DFT results

monoclinic Ta2CoS6 in #12
functional: r2SCAN+rVV10
3d orbital population per Co atom (occupied states): 7.7
band center ε_3d − E_VBM of occupied Co states: -1.87 eV
5d orbital population per Ta atom (occupied states): 3.6
3p orbital population per S atom (occupied states): 4.4
band center ε_3p − E_VBM of occupied S states: -3.26 eV

monoclinic Sc7C5 in #12
functional: DFT-r2SCAN
mean Bader effective charge Q_B of Sc: 1.64 e
mean Bader effective charge Q_B of C: -2.29 e

triclinic C21H15NO3 in #2
functional: r2SCAN+rVV10
energy above hull (E_hull): 198 meV atom⁻¹
cohesive energy: 5.39 eV per atom
theoretical density: 1.48 g/cm³

monoclinic C3H8NO6PZn in #14
functional: r2SCAN+rVV10
mean atomic volume: 9 Å³/atom
experimental value: volume = 9.24 Å³/atom (297 K, diffraction)

rhombohedral SnMn2CaO6 in #146
functional: DFT-HSE06
calculated VBM–CBM gap: 1.6 eV

trigonal Cu2Pd2LaCa in #164
functional: DFT-r2SCAN
electronic density of states at the Fermi level N(E_F): 0.30 per eV per atom

orthorhombic In4IrNiSr2 in #38
functional: DFT-r2SCAN
remark: metallic, and in good metals electrons carry most of the heat
ratio of bulk to shear moduli (K/G): 1.88
longitudinal elastic wave velocity (v_l): 3.53 km/s
transverse sound velocity: 1.97 km/s
average sound velocity: 2.19 km/s
T_Debye: 227 K
minimum lattice thermal conductivity κ_min: 0.50 W/m·K

orthorhombic Mg3Cs4F10 in #64
functional: DFT-r2SCAN
conduction-band effective mass: 0.50 m_0